Lattice constant c: theory against experiment

ErGa2 (P6/mmm). Calculations give 3.527 Å with PBEsol. In the lab it is 4 Å (diffraction) and 4.016 Å (diffraction).

Pr2NBi (P4/nmm). Calculations give 9.086 Å with PBEsol. In the lab it is 9.295 Å.

DyRh2Si2 (I4/mmm). Calculations give 9.908 Å with PBEsol. Measurements give 9.9 Å.

SmCoSi (P4/nmm). Calculations give 7.069 Å with PBEsol. Experiment gives 6.776 Å (PbFCl type).

Nb2CrB2 (P4/mbm). Calculations give 3.25 Å with PBE and 3.222 Å with PBEsol. In the lab it is 3.24 Å (powder, experimental cell quoted from ICSD 613529).

DyTiSi (P4/nmm). Calculations give 7.584 Å with PBE. Experiment gives 7.545 Å (powder X-ray diffraction).

NdAlGe (I41md). Calculations give 14.66 Å with r²SCAN, 14.62 Å with LDA and 14.65 Å with PBEsol. Experiment gives 14.636 Å (tetragonal LaPtSi type, 173 K, single crystal x-ray diffraction), 14.604 Å (tetragonal LaPtSi type, 20 K, neutron powder diffraction) and 14.657 Å (LaPtSi-type tetragonal, 300 K, powder XRD).

BaFe2Al9 (P6/mmm). Calculations give 3.895 Å with PBEsol, 3.95 Å with r²SCAN and 3.938 Å with PBE. Measurements give 3.89 Å (single crystal, X-ray diffraction), 3.935 Å (300 K, neutron powder diffraction) and 3.934 Å (single crystal, 295 K, single-crystal XRD).

BN (P-6m2). Calculations give 6.449 Å with r2SCAN+rVV10, 6.479 Å with rev-vdW-DF2 and 6.598 Å with rVV10. Measurements give 6.661 Å (α, hexagonal) and 6.674 Å (α-BN, graphite type).

delafossite CuTaN2 (R-3m). Calculations give 17.43 Å with r²SCAN. In the lab it is 17.438 Å (powder).

Ba2CuTlO5 (P4/mmm). Calculations give 9.73 Å with PBE. In the lab it is 9.5 Å (tetragonal).

zircon-type PrVO4. Calculations give 6.537 Å with PBE+U. Measurements give 6.47 Å (powder XRD) and 6.468 Å (zircon).

LaAlH6 (R-3m). Calculations give 6.248 Å with PBEsol. In the lab it is 6.321 Å (powder, diffraction refinement) and 6.327 Å (synchrotron powder XRD).

Ta3AlC2 (P63/mmc). Calculations give 19.01 Å with LDA, 19.2 Å with r²SCAN and 19.27 Å with PBE. Measurements give 19.15 Å (MAX phase), 19.135 Å (293 K, diffraction), 19.16 Å and 19.2 Å (293 K, diffraction).

RbTi2(PO4)3 (R-3c). Calculations give 23.8 Å with PBE, 23.65 Å with r²SCAN and 23.36 Å with LDA. Measurements give 23.53 Å (295 K, diffraction) and 23.43 Å (rhombohedral).

GdRu2Si2 (I4/mmm). Calculations give 9.561 Å with PBEsol and 9.658 Å with PBE. In the lab it is 9.613 Å (tetragonal ThCr2Si2-type, 300 K, neutron powder diffraction).